Calculated properties

Pd<sub>2</sub>PtBi (Pmma, no. 51); r²SCAN; Pt-site V<sub>zz</sub> 6.45 ×10²¹ V/m²; platinum electric field gradient (EFG) asymmetry parameter 0.44
MnIn<sub>2</sub>OsO<sub>8</sub> (Cmmm, no. 65), Os-189 Moessbauer spectrometry; r²SCAN; eQV_zz(Os) 16.20 mm/s; Os-site V<sub>zz</sub> 22.8 ×10²¹ V/m²; osmium electric field gradient (EFG) asymmetry parameter 0.69
AlB2-type ThNi<sub>2</sub>(0001)/monoclinic ScTaO<sub>4</sub>(010) interface; r²SCAN+rVV10; interfacial dipole 1.03 eV
LaMg<sub>2</sub>NbN<sub>4</sub> (Pmn2<sub>1</sub>, no. 31), Nb-on-Mg antisite defect (Nb<sub>Mg</sub>); r²SCAN with HSE06 band edges; (+2/+3) triple donor level above the valence band 2.37 eV; (+2/+3) triple donor level below the conduction band 1.14 eV; (+1/+2) double donor level above the valence band 2.53 eV; (+1/+2) double donor level below the conduction band 0.98 eV; (0/+1) donor level above the valence band 2.97 eV; (0/+1) donor level below the conduction band 0.54 eV
SrMn<sub>2</sub>AsN<sub>2</sub> (P-1, no. 2); HSE06; calculated smallest valence-to-conduction band separation at the same k-point 0.78 eV
Mo2SeS3 (P3m1), holes; HSE06+SOC; largest ratio of power factor to scattering time at room temperature 3.5 ×10¹⁰ W/(m K² s); largest ratio of power factor to scattering time at 600 K 10 ×10¹⁰ W/(m K² s); largest ratio of power factor to scattering time at 900 K 22 ×10¹⁰ W/(m K² s)
Ag<sub>5</sub>AuZn<sub>2</sub> (Pbam, no. 55), Au-197 Moessbauer spectrometry; r²SCAN; Au quadrupole splitting -0.88 mm/s; Au-site V<sub>zz</sub> -8.13 ×10²¹ V/m²; gold electric field gradient (EFG) asymmetry parameter 0.38
InB5O8(OH)2 (C2); r²SCAN; electron polaron effective mass 3.1 mₑ
HgCd<sub>3</sub>Se<sub>4</sub> (Pmn2<sub>1</sub>, no. 31); r²SCAN+rVV10 and r²SCAN; polaron-renormalised hole mass 1.1 mₑ
amorphous arsenic-tellurium-selenium (8 at.% As, 84 at.% Te and 8 at.% Se); r²SCAN with HSE06's shift; calculated optical band gap (Tauc) 0.663 eV
K<sub>2</sub>N<sub>2</sub>F (C2/m, no. 12); r²SCAN; volume 19 Å³/atom
FePd<sub>4</sub> (I4/m, no. 87); r²SCAN+SOC; magnetocrystalline anisotropy constant -0.067 MJ/m³; magnetocrystalline energy -0.030 meV per magnetic atom
TiCo<sub>2</sub>Pt (P4/mmm, no. 123); r²SCAN; Pt-site V<sub>zz</sub> -13.4 ×10²¹ V/m²; platinum electric field gradient (EFG) asymmetry parameter 0.00
MgCdS<sub>2</sub> (Cm, no. 8); r²SCAN; rms vibrational amplitude of magnesium along a single axis at T = 298 K 0.118 Å; rms vibrational amplitude of cadmium along a single axis at T = 298 K 0.129 Å; rms vibrational amplitude of sulfur along a single axis at T = 298 K 0.113 Å
InAl3P4 (P-43m), Ni on In's site, in the growth that favours it most; r²SCAN with HSE06 band edges; formation energy E<sub>f</sub> of the defect with charge 0 for a Fermi level at the top of the valence band 1.96 eV; formation energy E<sub>f</sub> of the defect with charge -1 for a Fermi level at the top of the valence band 3.06 eV; formation energy E<sub>f</sub> of the defect with charge -2 for a Fermi level at the top of the valence band 5.13 eV; formation energy E<sub>f</sub> of the defect with charge -3 for a Fermi level at the top of the valence band 8.17 eV
saltonseaite (K3NaMnCl6) (R-3c); r²SCAN+SOC; magnetocrystalline anisotropy constant -0.0038 MJ/m³; magnetocrystalline energy -0.0066 meV per magnetic atom
InTe (R-3m, no. 166); r²SCAN+SOC (remark: The undoped crystal's own electrons and holes change the coefficient by 10 μV/K or more up to 10¹⁸ per cm³ at 600 K and up to 10¹⁹ at 900 K, and the second set's often at heavier doping and lower temperature too. Those values hang on the gap, and on giving electrons and holes the same relaxation time. r2SCAN usually makes a gap too narrow. HSE06 gives these bands a gap of 0.84 eV); intrinsic Seebeck coefficient at 600 K -33 μV K⁻¹
chalcopyrite InAlAs<sub>2</sub> (I-42d, no. 122); r²SCAN+rVV10 and r²SCAN; polaron-renormalised hole mass 0.51 mₑ
Ba<sub>3</sub>Co(CN)<sub>3</sub> (P6<sub>3</sub>/m, no. 176), electron transport; HSE06+SOC; Seebeck coefficient at 600 K and a carrier concentration of 1e+18 cm⁻³ -597 μV K⁻¹; Seebeck coefficient at 600 K and a carrier concentration of 1e+19 cm⁻³ -400 μV K⁻¹; Seebeck coefficient at 600 K and a carrier concentration of 1e+20 cm⁻³ -214 μV K⁻¹; Seebeck coefficient at 600 K and a carrier concentration of 1e+21 cm⁻³ -82 μV K⁻¹
K<sub>3</sub>NaTh<sub>2</sub>O<sub>6</sub> (C2/c, no. 15), Nb-on-Th substitution (Nb<sub>Th</sub>), crystallographic site 4e, x/a = 0, y/b = 0.25, z/c = 0.25; r²SCAN with HSE06 band edges; luminescence band width at room temperature for capture of a hole by the defect with charge 0 0.69 eV
single-layer PtSe<sub>2</sub>/Bi(01-12) interface; r²SCAN+rVV10; interlayer distance 3.113 Å
BaU<sub>2</sub>S<sub>5</sub> (I4/mcm, no. 140); r²SCAN; volume 24 Å³/atom [observed: BaU2S5 (P21/c): volume = 23.27 Å³/atom (100 K, diffraction)]
Ti<sub>2</sub>Cr<sub>3</sub>Fe (R-3m, no. 166); r²SCAN; site-averaged Cr spin moment (incl. induced contributions) 0.80 μB; site-averaged Fe spin moment (incl. induced contributions) 1.3 μB
CoNi<sub>4</sub>Al<sub>5</sub> (P4/mmm, no. 123); r²SCAN+SOC; μ<sub>orb</sub> of Co (spins ∥ c) 0.020 μB; Co orbital moment for magnetization along the a axis 0.026 μB
BaSrMgP<sub>2</sub> (Cmc2<sub>1</sub>, no. 36); r²SCAN+SOC; ratio of a-axis electrical conductivity to relaxation time at 600 K without doping 2.4e-05 ×10¹⁸ per Ω m s; undoped conductivity σ along lattice vector b divided by scattering time τ at 600 K 6.2e-06 ×10¹⁸ per Ω m s; intrinsic c-axis conductivity normalised by the relaxation time τ at 600 K 1e-05 ×10¹⁸ per Ω m s
Ni3Ir2Cu (Fddd); r²SCAN; Ir-site V<sub>zz</sub> 1.08 ×10²¹ V/m²; iridium electric field gradient (EFG) asymmetry parameter 0.91; absolute value of eQV_zz/h at the iridium nucleus 21.3 MHz; Ir NQR frequency ν<sub>NQR</sub> (highest line) 12.0 MHz
SrRuIrSi<sub>2</sub> (I-4m2, no. 119), Ir-193 Moessbauer spectrometry; r²SCAN; Ir quadrupole splitting 2.71 mm/s; Ir-site V<sub>zz</sub> 17.6 ×10²¹ V/m²; iridium electric field gradient (EFG) asymmetry parameter 0.00
AcGeIrO6 (P-31c); r²SCAN shifted to the HSE06 gap; direct absorption coefficient at 589 nm 11 per μm
Cs<sub>3</sub>AuSe<sub>2</sub> (R-3c, no. 167), Au-197 Moessbauer spectrometry; r²SCAN+rVV10; Au quadrupole splitting -5.71 mm/s; Au-site V<sub>zz</sub> -53.8 ×10²¹ V/m²; gold electric field gradient (EFG) asymmetry parameter 0.00
Ga<sub>4</sub>Sb<sub>3</sub>As (I-42m, no. 121), O-on-Sb substitution (O<sub>Sb</sub>), crystallographic site 4d, (x, y, z) = (0, 0.5, 0.25); HSE06; (-1/+1) transition level above the valence band 0.24 eV; (-1/+1) transition level below the conduction band 0.63 eV
BaV<sub>2</sub>O<sub>5</sub>(SeO<sub>3</sub>) (Pnma, no. 62), single point on the r2SCAN geometry; G0W0@PBE; calculated smallest valence-to-conduction band separation at the same k-point 3.51 eV [observed: band gap = 2.13 eV (powder, UV-vis diffuse reflectance)]
Y7Pt5In6Ge3 (P-6); r²SCAN; germanium electric field gradient (EFG) asymmetry parameter 0.24